At the r2SCAN+rVV10 level, tetragonal ScBi2 in I4/mmm, No. 139 (remark: metallic, and in good metals electrons carry most of the heat) shows a K/μ of 1.40, a longitudinal sound velocity v_L of 2.80 km/s, a sound velocity v_T (shear mode) of 1.70 km/s, an average speed of sound of 1.87 km/s, a Debye temperature of 184 K and a minimum lattice thermal conductivity κ_min of 0.38 W m⁻¹ K⁻¹.
At the r2SCAN+rVV10 shifted to the HSE06 gap level, orthorhombic C12H13ClN2O in Pmn21, No. 31 shows a lowest photon energy with direct absorption coefficient α_dir ≥ 1 μm⁻¹ of 3.89 eV, a calculated absorption onset relative to the band gap of 0.04 eV, a lowest photon energy with direct absorption coefficient α_dir ≥ 10 μm⁻¹ of 4.18 eV, a direct absorption coefficient at 589 nm of 0.00 per μm and an ideal solar cell efficiency for a 0.5 μm thick absorber with direct absorption only of 0.1 %.
According to r²SCAN, rhombohedral La5Co19 in R-3m, No. 166 has a mean net atomic charge of La from Bader analysis of 1.29 e and a mean net atomic charge of Co from Bader analysis of -0.34 e.
At the r2SCAN+rVV10 level, CeAuSb in P63/mmc shows a plasma energy of 0.42 eV, a √⟨v_F²⟩ of 2.11 ×10⁵ m/s, a ρ_0λ product of 613 ×10⁻¹⁶ Ω m², a minimum unscreened plasma frequency of 0.29 eV, a largest principal value of ω_p of 0.48 eV and a product of resistivity and electron mean free path along the most favourable axis of 510 ×10⁻¹⁶ Ω m².
According to r²SCAN, tetragonal LaMnCuC in P4/nmm, No. 129 has a Re ε_r at 633 nm wavelength of 1.8 and an imaginary part of the dielectric function at 633 nm of 17.
At the r2SCAN+rVV10 level, monoclinic Cd2TcBr8 in C2/m, No. 12 shows a hole mass 3° off [101] of 1.1 mₑ, a b-axis hole effective mass of 23 mₑ and a hole mass 25° off the ab-plane normal of 25 mₑ.
At the r²SCAN level, orthorhombic MgOs3B4 in Cmcm, No. 63 shows a bulk modulus of 290 GPa.
According to r2SCAN+rVV10, monoclinic Ba3Cu4Sb4 in C2/m, No. 12 (remark: metallic, and in good metals electrons carry most of the heat) has a K/μ of 1.71, a longitudinal sound velocity v_L of 3.84 km/s, a sound velocity v_T (shear mode) of 2.20 km/s, an average speed of sound of 2.44 km/s, a Debye temperature of 244 K and a minimum lattice thermal conductivity κ_min of 0.52 W m⁻¹ K⁻¹.
According to r²SCAN, monoclinic Ag3IF2 in C2/m, No. 12 has a calculated band-gap energy of 1.1 eV.
According to r²SCAN, hexagonal YZrIr in P-62m, No. 189 has a (ρλ)_max (worst transport axis) of 21.0 ×10⁻¹⁶ Ω m².
At the r²SCAN level, hexagonal CeGa2H2 in P6/mmm, No. 191 shows an average atomic basin volume of cerium from Bader analysis of 19.9 Å^3, an average atomic basin volume of gallium from Bader analysis of 17.9 Å^3 and an average atomic basin volume of hydrogen from Bader analysis of 6.6 Å^3.
According to r2SCAN+rVV10, Rb3OCl in Pnma has a shortest Rb–O distance of 2.57 Å and a shortest Rb–Cl distance of 3.32 Å.
At the r2SCAN+rVV10 level, monoclinic C26H28Cl2N4O2RuS2 in C2, No. 5 shows a volume of 10 Å3/atom.
At the r2SCAN+rVV10 level, triclinic C13H16N2O3 in P-1, No. 2 shows a volume of 8 Å3/atom.
When VP (P63/mmc) is measured, the volume is 13.62 Å³/atom (diffraction). At the r²SCAN level, orthorhombic VP (vanadium phosphide) in Pnma, No. 62 shows a volume of 14 Å3/atom.
At the r2SCAN+U level, triclinic NiSeO2 in P1, No. 1 shows an E above hull of 327 meV per atom and a theoretical density of 4.79 g/cm³.
According to r2SCAN+rVV10, AsOF in Pna21 has an elastic modulus c11 of 14.0 GPa, an elastic modulus c12 of 8.4 GPa, an elastic modulus c13 of 6.4 GPa, an elastic modulus c22 of 26.2 GPa, an elastic modulus c23 of 9.2 GPa and an elastic modulus c33 of 27.8 GPa.
At the r²SCAN level, tetragonal VNi15Cu4 in P4/mmm, No. 123 shows a saturation magnetisation μ_0M_s of 0.35 T and a spin polarization at E_F of -56 %.
According to r²SCAN, rhombohedral Hf3MoAl8 in R3m, No. 160 has a mean net atomic charge of Hf from Bader analysis of 0.97 e, a mean net atomic charge of Mo from Bader analysis of -0.52 e and a mean net atomic charge of Al from Bader analysis of -0.30 e.
At the r2SCAN+rVV10 level, rhombohedral NaPaSe2 in R-3m, No. 166 shows a calculated fundamental gap including spin–orbit effects of 0.00 eV.
At the r²SCAN level, C14H24O2 in P21 shows a bandgap (r2SCAN, SOC not included) of 4.24 eV.
According to r²SCAN, sorensenite (Na4Be2SnSi6O18·2H2O) has a volume of 11 Å3/atom.
According to r²SCAN, Fe2NiPt3 in P4/mmm has a formation energy of -0.3 eV atom⁻¹.
According to r2SCAN+rVV10, monoclinic La3PSe2 in C2/m, No. 12 has a volume of 28 Å3/atom.